When cubic TiNbCr$_{4}$ (F-43m, #216) is calculated with r²SCAN, the a is 6.867 Å, the theoretical density is 7.154 g/cm3 and the mean nearest-neighbor separation is 2.567 Å.
We ran r²SCAN on tetragonal CsSrH$_{2}$F (P4/mmm, #123) and found that its a is 4.846 Å, its lattice parameter c is 4.767 Å, its theoretical density is 3.583 g/cm3, its mean nearest-neighbor separation is 2.602 Å, its min. F–1NN distance is 2.383 Å and its distance from F to its farthest first-shell neighbor is 2.383 Å.
When 1T-hafnium disulphide (+3% strain applied along the [1-100] axis) is calculated with r2SCAN+D3(BJ), the a is 3.697 Å, the lattice parameter c is 5.830 Å, the theoretical density is 5.941 g/cm3, the mean nearest-neighbor separation is 2.535 Å, the min. S–1NN distance is 2.535 Å and the distance from S to its farthest first-shell neighbor is 2.563 Å. In the lab, unstrained HfS2 (hexagonal, P-3m1) shows a density of 6 g/cm³. In the lab, unstrained HfS2 (octahedral coordination, P-3m1) shows a = 3.635, c = 5.837 Å.
We ran r²SCAN on tetragonal Rh$_{3}$Pt (I4/mmm, #139) and found that its a is 3.834 Å, its lattice parameter c is 7.675 Å, its theoretical density is 14.83 g/cm3 and its mean nearest-neighbor separation is 2.711 Å.
When tetragonal MgZnS$_{2}$ (I-42d, #122) (pressure: 3 GPa) is calculated with r²SCAN, the a is 5.466 Å, the lattice parameter c is 10.85 Å, the theoretical density is 3.151 g/cm3, the mean nearest-neighbor separation is 2.338 Å, the min. Zn–1NN distance is 2.315 Å and the distance from Zn to its farthest first-shell neighbor is 2.315 Å.
We ran r²SCAN on tetragonal FeIr$_{2}$Rh (I-4m2, #119) (pressure: 4 GPa) and found that its a is 3.783 Å, its lattice parameter c is 7.535 Å, its theoretical density is 16.73 g/cm3 and its mean nearest-neighbor separation is 2.670 Å.
When monoclinic NaAuBaTeSe (P2, #3) (-2.4% strain applied along the [010] axis) is calculated with r²SCAN, the a is 7.780 Å, the unit-cell edge length b is 5.056 Å, the lattice parameter c is 8.674 Å, the theoretical density is 5.699 g/cm3, the mean nearest-neighbor separation is 2.753 Å and the min. Na–1NN distance is 3.014 Å.
We ran HSE06+D3 on CS14 (R-3m) (at 6 GPa) and found that its a is 9.884 Å, its lattice parameter c is 10.69 Å, its theoretical density is 2.539 g/cm3, its mean nearest-neighbor separation is 1.925 Å, its min. S–1NN distance is 1.538 Å and its distance from S to its farthest first-shell neighbor is 2.021 Å. When CS14 (rhombohedral, R-3m) at ambient pressure is measured, a = 10.668, c = 11.551 Å (single crystal, X-ray diffraction).
We ran r²SCAN on orthorhombic CdZn$_{2}$O$_{3}$ (Imm2, #44) and found that its a is 3.309 Å, its unit-cell edge length b is 10.04 Å, its lattice parameter c is 4.735 Å, its theoretical density is 6.149 g/cm3 and its mean nearest-neighbor separation is 2.003 Å.
We ran r²SCAN on orthorhombic CdHgSTe (Pmm2, #25) ((001) in-plane biaxial strain of +1.6%) and found that its a is 4.508 Å, its unit-cell edge length b is 4.510 Å, its lattice parameter c is 11.94 Å, its theoretical density is 6.466 g/cm3, its mean nearest-neighbor separation is 2.678 Å and its min. Cd–1NN distance is 2.578 Å.
When monoclinic Sr$_{3}$Ca$_{3}$Pt$_{3}$Ag$_{2}$Au (C2, #5) is calculated with r²SCAN, the a is 9.972 Å, the unit-cell edge length b is 11.19 Å, the lattice parameter c is 6.138 Å, the theoretical density is 7.276 g/cm3, the mean nearest-neighbor separation is 2.955 Å and the β angle of the conventional unit cell is 113.0 degrees.
When monoclinic stannic oxide (P2$_{1}$, #4) is calculated with r²SCAN, the a is 5.430 Å, the unit-cell edge length b is 9.640 Å, the lattice parameter c is 5.757 Å, the theoretical density is 3.755 g/cm3, the mean nearest-neighbor separation is 1.930 Å and the β angle of the conventional unit cell is 117.8 degrees. Experimentally, SnO2 (cassiterite, P42/mnm) has a density of 6.99 g/cm³ (gem-quality mineral).
We ran r²SCAN on SrRhSn (P4/nmm) (+2% uniaxial strain along [110]) and found that its a is 4.585 Å, its lattice parameter c is 7.435 Å, its theoretical density is 6.573 g/cm3, its mean nearest-neighbor separation is 2.878 Å, its min. Sr–1NN distance is 3.266 Å and its distance from Sr to its farthest first-shell neighbor is 3.409 Å.
When Mg2SSe (I41/amd) (at 2 GPa) is calculated with r²SCAN, the a is 5.298 Å, the lattice parameter c is 10.58 Å, the theoretical density is 3.571 g/cm3, the mean nearest-neighbor separation is 2.584 Å and the mean distance d$_{avg}$ of the 6 nearest atoms from the Mg site is 2.648 Å.
When orthorhombic PbSi$_{7}$C$_{2}$Ge$_{6}$ (Imm2, #44) (+0.8% strain applied along the [001] axis) is calculated with r²SCAN, the a is 7.370 Å, the unit-cell edge length b is 7.544 Å, the lattice parameter c is 10.92 Å, the theoretical density is 4.725 g/cm3, the mean nearest-neighbor separation is 2.199 Å and the min. Si–1NN distance is 1.979 Å.
When monoclinic AgSn$_{2}$ (C2/m, #12) is calculated with PBEsol, the a is 5.636 Å, the unit-cell edge length b is 9.785 Å, the lattice parameter c is 5.729 Å, the theoretical density is 8.327 g/cm3, the mean nearest-neighbor separation is 2.930 Å and the β angle of the conventional unit cell is 119.3 degrees.
When rhombohedral Hf$_{2}$CrMn$_{3}$ (R-3m, #166) (-1.5% strain applied along the [1-100] axis) is calculated with r²SCAN (remark: doubtful), the a is 5.133 Å, the lattice parameter c is 12.01 Å, the theoretical density is 10.35 g/cm3, the mean nearest-neighbor separation is 2.631 Å, the min. Hf–1NN distance is 2.909 Å and the distance from Hf to its farthest first-shell neighbor is 3.154 Å.
When orthorhombic In$_{2}$Ga$_{4}$AlP$_{7}$ (Imm2, #44) (-1% strain applied along the [100] axis) is calculated with r²SCAN, the a is 3.900 Å, the unit-cell edge length b is 3.943 Å, the lattice parameter c is 39.44 Å, the theoretical density is 4.120 g/cm3, the mean nearest-neighbor separation is 2.401 Å and the min. Ga–1NN distance is 2.365 Å.
When Zr3S5Te (P3m1) is calculated with r2SCAN+D3(BJ), the a is 3.716 Å, the lattice parameter c is 18.08 Å, the theoretical density is 4.314 g/cm3, the mean nearest-neighbor separation is 2.599 Å, the min. Te–1NN distance is 2.897 Å and the distance from Te to its farthest first-shell neighbor is 2.897 Å.
When orthorhombic Cu$_{2}$SiS$_{3}$ (Cmc2$_{1}$, #36) ((010) in-plane biaxial strain of +1.5%) is calculated with r²SCAN, the a is 11.07 Å, the unit-cell edge length b is 6.278 Å, the lattice parameter c is 6.133 Å, the theoretical density is 3.916 g/cm3, the mean nearest-neighbor separation is 2.181 Å and the min. Cu–1NN distance is 2.284 Å. When Cu2SiS3 (high-temperature form, Cmc21) is measured, a = 3.684, c = 6.004 Å (298 K, on the paper's own axes). When unstrained Cu2SiS3 (high-temperature form, Cmc21) is measured, the density is 3.81 g/cm³.
When trigonal BeZnTe$_{2}$ (P3m1, #156) ((0001) in-plane biaxial strain of -2.25%) is calculated with r²SCAN, the a is 4.056 Å, the lattice parameter c is 6.932 Å, the theoretical density is 5.542 g/cm3, the mean nearest-neighbor separation is 2.487 Å, the min. Te–1NN distance is 2.451 Å and the distance from Te to its farthest first-shell neighbor is 2.623 Å.
We ran r²SCAN on trigonal GaBNP (P3m1, #156) (pressure: 2 GPa) and found that its a is 3.176 Å, its lattice parameter c is 5.342 Å, its theoretical density is 4.465 g/cm3, its mean nearest-neighbor separation is 1.774 Å, its min. P–1NN distance is 1.974 Å and its distance from P to its farthest first-shell neighbor is 1.974 Å.
When rhombohedral Ba$_{3}$Y$_{4}$O$_{9}$ (R3, #146) is calculated with PBEsol, the a is 6.046 Å, the lattice parameter c is 25.28 Å, the theoretical density is 5.674 g/cm3 and the mean nearest-neighbor separation is 2.293 Å. In the lab, it shows a = 6.11, c = 25.187 Å (293 K, X-ray and neutron powder diffraction).
We ran r²SCAN on tetragonal Mg$_{3}$IrAu$_{2}$ (P4/mmm, #123) and found that its a is 3.159 Å, its lattice parameter c is 9.929 Å, its theoretical density is 11.05 g/cm3 and its mean nearest-neighbor separation is 2.755 Å.
We ran r²SCAN on NbCrN (P4/nmm) and found that its a is 3.009 Å, its lattice parameter c is 7.358 Å, its theoretical density is 7.924 g/cm3, its mean nearest-neighbor separation is 2.074 Å, its min. Cr–1NN distance is 2.037 Å and its distance from Cr to its farthest first-shell neighbor is 2.037 Å. Experimentally, it has a = 3.037, c = 7.391 Å (Z-phase).
We ran r²SCAN on hexagonal Re$_{3}$N (P-6m2, #187) and found that its a is 2.814 Å, its lattice parameter c is 7.127 Å, its theoretical density is 19.46 g/cm3 and its mean nearest-neighbor separation is 2.289 Å. As measured, it has a = 2.811, c = 7.154 Å.
We ran r²SCAN on Ba3SrNb2O9 (P-3m1) (+2% uniaxial strain along [11-20]) and found that its a is 5.972 Å, its lattice parameter c is 7.566 Å, its theoretical density is 5.826 g/cm3, its mean nearest-neighbor separation is 2.171 Å, its min. Sr–1NN distance is 2.380 Å and its distance from Sr to its farthest first-shell neighbor is 2.402 Å.
We ran r²SCAN on cubic calcium metagermanate perovskite and found that its a is 3.733 Å, its theoretical density is 5.131 g/cm3, its mean nearest-neighbor separation is 2.021 Å and its average nearest-neighbor distance around Ge (CN = 6) is 1.866 Å. Experimentally, CaGeO3 (perovskite, Pnma) has a density of 5.17 g/cm³.
We ran r²SCAN on tetragonal Ba$_{6}$InGaO$_{10}$ (I-42m, #121) ((001) in-plane biaxial strain of +3%) and found that its a is 7.460 Å, its lattice parameter c is 11.86 Å, its theoretical density is 5.879 g/cm3, its mean nearest-neighbor separation is 2.274 Å, its min. In–1NN distance is 2.030 Å and its distance from In to its farthest first-shell neighbor is 2.030 Å.
We ran r²SCAN on monoclinic Na$_{2}$Hf$_{2}$O$_{5}$ (C2/m, #12) (+0.75% strain applied along the [100] axis) and found that its a is 12.71 Å, its unit-cell edge length b is 3.842 Å, its lattice parameter c is 6.097 Å, its theoretical density is 5.394 g/cm3, its mean nearest-neighbor separation is 2.013 Å and its min. O–1NN distance is 1.875 Å.
We ran HSE06 on SrBeSbH (P3m1) (+1.5% uniaxial strain along [0001]) and found that its a is 4.214 Å, its lattice parameter c is 4.993 Å, its theoretical density is 4.746 g/cm3, its mean nearest-neighbor separation is 1.981 Å, its min. Sr–1NN distance is 2.486 Å and its distance from Sr to its farthest first-shell neighbor is 2.486 Å.
We ran PBEsol on monoclinic VSb$_{4}$ (C2/c, #15) and found that its a is 6.328 Å, its unit-cell edge length b is 12.82 Å, its lattice parameter c is 6.738 Å, its theoretical density is 6.939 g/cm3, its mean nearest-neighbor separation is 2.630 Å and its β angle of the conventional unit cell is 109.6 degrees.